| crystal | symmetry | case | experiment | theory | calculated minimum direct energy gap [eV] |
|---|---|---|---|---|---|
| h-BN | P63/mmc | -1.5% uniaxial strain along [1-100] | BN (hexagonal (layered), P63/mmc): smallest direct gap 6.42 eV (film, 300 K, photocurrent excitation spectroscopy) | HSE06@PBE | 4.883 |
| trigonal Zn2GeSe3 | P3m1 | with the lattice vectors of Zn2GeS3 | - | HSE06@PBE | 1.716 |
| monoclinic GeSi7C8 | Pm | with the lattice vectors of SnSi7C8 | - | DFT-PBE | 2.129 |
| NaBeAs | F-43m | - | - | HSE06@PBE | 2.480 |
| orthorhombic ZrTi3O8 | Immm | +2% biaxial strain in (001), no Poisson relaxation | - | WC | 2.005 |
| hexagonal Li3N | P6/mmm | - | - | DFT-PBE | 1.268 |
| rhombohedral Cd2SnSiO6 | R3 | - | - | mBJ | 3.639 |
| tetragonal SnO | P4/nmm | with the lattice vectors of PbO | unstrained SnO (P4/nmm): smallest direct gap 2.27 eV | rev-vdW-DF2 | 1.812 |
| monoclinic Hf3ZrSe8 | C2/m | under biaxial strain of -1% in the (100) plane | - | DFT-PBE | 0.530 |
| MgCd7Se3Te5 | Cm | +0.5% uniaxial strain along [010] | - | DFT-PBE | 0.601 |
| monoclinic YSc4InN6 | Cm | [010], [001] shear strain component = +3.6% | - | DFT-HSE06 | 1.903 |
| HfZrSe4 | - | two-dimensional (2D) nanosheet, uniaxially strained by +1% along a shortest lattice vector | - | DFT-HSE06 | 1.065 |
| orthorhombic GeSe | Cmcm | - | GeSe (Pnma): smallest direct gap 1.15 eV (single crystal, room-temperature absorption) | HSE06@PBE | 1.118 |
| willemite-II Si3N4 | - | - | Si3N4 (cubic spinel, Fd-3m): band gap 4.8 eV (powder, soft X-ray absorption and emission spectroscopy) | r²SCAN+D4 | 4.887 |
| trigonal PbSi5C6 | P3m1 | - | - | PBE0@PBE | 2.458 |
| wurtzite GaAs | - | - | GaAs (ZnS type, F-43m): band gap 1.35 eV (298 K) | DFT-HSE06 | 1.137 |
| Al2PAs | R3m | -0.5% biaxial strain in the (0001) plane | - | HSE06@PBE | 2.984 |
| cubic KBr | Fm-3m | with the lattice vectors of KI | unstrained KBr (Fm-3m): band gap 7.4 eV | GW (G0W0@PBE) | 6.781 |
| GeSi5N8 | R-3m | - | - | HSE06@PBE | 3.632 |
| MgZnO2 | P3m1 | -2% uniaxial strain along [0001] | MgZnO2 (alloy, P63mc): band gap 4.5 eV (film) | DFT-PBE | 1.853 |
| hexagonal ScIn2AlO6 | P-6m2 | - | - | DFT-HSE06 | 4.140 |
| cubic Cd4SeS3 | P-43m | - | - | HSE06@PBE | 1.763 |
| rhombohedral GeBiSbTe4 | R3m | - | GeBiSbTe4 (trigonal, R-3m): band gap 0.2 eV | optB88-vdW | 0.390 |
| orthorhombic Ta2O5 | Pmmn | with the lattice vectors of V2O5 | unstrained Ta2O5 (Amm2): band gap 4.0 eV (powder, diffuse reflectance) | r²SCANh | 3.943 |
| orthorhombic PbSnO3 | Amm2 | - | PbSnO3 (Fd-3m): band gap 2.8 eV (powder, UV-vis diffuse reflectance) | WC | 1.836 |
| ZnSnPAs | Pmm2 | - | - | r²SCAN+D3(BJ) | 0.405 |
| Pb3SnO4 | P4mm | - | - | HSE06@PBE | 2.687 |
| orthorhombic HfSi2O6 | C222 | -2.4% biaxial strain in (100), no Poisson relaxation | - | DFT-PBE | 5.289 |
| cubic HfSiO4 | F-43m | - | - | DFT (LDA) | 4.791 |
| Bi5SbS9 | - | sheet, +1% biaxial strain in its plane | - | LAK | 1.535 |
| rhombohedral CuAlTi2O6 | R3 | [1-100] axis strained uniaxially by -3% | - | DFT-HSE06 | 2.169 |
| monoclinic Na2Sb2TeSe3 | Pm | under biaxial strain of -2% in the (001) plane | - | DFT-PBEsol | 1.054 |